Simulation summary

Compound  Space group  System  Theory  Remark  Highest zone-center phonon [cm⁻¹]  experimental value
LaIrCu  P-6m2  -  PBEsol  without LO-TO splitting  227  -
LaIr2B2C  I4/mmm  -  MACE-MPA-0 (machine-learned potential)  without LO-TO splitting  1160  -
TiRuAl2  F-43m  P = 8 GPa  HSE06  without LO-TO splitting  412  -
Mn3Pb  Pm-3m  -  r²SCAN  not the ground state; doubtful; without LO-TO splitting  167  -
SrBiBO4  C2/m  -  r²SCAN+D3(BJ)-ATM  without LO-TO splitting  1325  -
NaTaN2  R-3m  -  PBEsol  without LO-TO splitting  664  -
sulvanite-type Cu3TaTe4  -  -  r²SCAN  without LO-TO splitting  225  -
Ba2RuZnN  P4/mmm  -  SevenNet-l3i5 (machine-learned potential)  doubtful: it relaxed to a cell whose proportions differ from the given one's by over 8%; without LO-TO splitting  335  -
ordered Cs0.5K2.5Bi  P3m1  -  r²SCAN  without LO-TO splitting  120  -
Mg3BN3  P4/mmm  P = 4 GPa  PBEsol  without LO-TO splitting  1764  -
VRe2  I4/mmm  -  HISS  without LO-TO splitting  343  -
Ba3NiO4  R-3c  +1.2% axial strain in the [11-20] direction  rigid-ion Morse (force field)  without LO-TO splitting  631  -
CaSnSe2  P4/mmm  -  SevenNet-l3i5 (machine-learned potential)  without LO-TO splitting  163  -
CuPt-type In0.5Al0.5P  -  under biaxial strain of -3% in the (0001) plane, other dimensions fixed  r²SCAN  without LO-TO splitting  449  -
HfV3C4  Pm-3m  -  PBEsol  without LO-TO splitting  808  -
Ba2PtAu  Amm2  -  PBEsol  without LO-TO splitting  109  -
KLiHgF6  P312  -  PET-MAD-S 1.6 (machine-learned potential)  without LO-TO splitting  467  -
Mo6RuAg  Pm-3  -  PBEsol  without LO-TO splitting  256  -
CsAgS  P4/nmm  -  PBEsol  without LO-TO splitting  221  -
black P  Cmce  +4.5% shear deformation between [100] and [001]  LDA  without LO-TO splitting  470  unstrained P (orthorhombic A17 black phosphorus, Cmce): highest zone-centre phonon = 467 cm⁻¹ (Raman)
ZrPtNi4  F-43m  P = 5 GPa  r²SCAN  without LO-TO splitting  393  -
BiVO4  I41/a  at the lattice parameters of InVO4  PBEsol  without LO-TO splitting  862  unstrained BiVO4 (monoclinic scheelite (clinobisvanite), C2/c): highest zone-centre phonon = 826 cm⁻¹ (powder, Raman spectroscopy)
Mg2EuAs2  P-3m1  -1.5% (0001) biaxial strain  r²SCAN  without LO-TO splitting  287  -
ordered ScAl0.5In0.5  Fm-3m  -  PET-OMat-S (machine-learned potential)  without LO-TO splitting  242  -
MgGeAs2  I-42d  P = 1.5 GPa  r²SCAN  without LO-TO splitting  304  -
β-MoGe2  I4/mmm  +1.6% uniaxial strain along [001]  SevenNet-0 (machine-learned potential)  without LO-TO splitting  208  -
VCrB2  Amm2  -  r²SCAN  without LO-TO splitting  808  -
ordered Ta0.5Nb0.5Mo  Pm  -  PBEsol  without LO-TO splitting  243  -
beta-Ga2O3  -  under biaxial strain of +3% in the (010) plane, other dimensions fixed  PBEsol  without LO-TO splitting  673  unstrained Ga2O3 (monoclinic beta, C2/m): highest zone-centre phonon = 766.7 cm⁻¹ (single crystal, 300 K, Raman scattering)
RbNa2H3  Immm  +1.5% uniaxial strain along [001]  LDA  without LO-TO splitting  906  -
Mn2CoZn  P4mm  +1.5% (100) biaxial strain  PBEsol  doubtful; without LO-TO splitting  268  -
Ca2ZnF6  P-3m1  -  PET-MAD-S 1.6 (machine-learned potential)  without LO-TO splitting  520  -